[GGA-PBEsol] rock-salt AgCl in Fm-3m: ρ = 5.897 g cm⁻³, mean nearest-neighbour (NN) spacing = 2.722 Å, lattice constant a = 5.445 Å, mean Ag-site bond distance (CN = 6) = 2.722 Å [experimental value: density = 5.55 g/cm³ (halite type, X-ray density), a = 5.55 Å]
[r²SCAN] titanium nickel boride (Ti₂Ni₆B) in Fm3̄m: ρ = 7.605 g cm⁻³, mean nearest-neighbour (NN) spacing = 2.089 Å, lattice constant a = 7.372 Å, average distance from the Ni site to its first coordination shell = 1.940 Å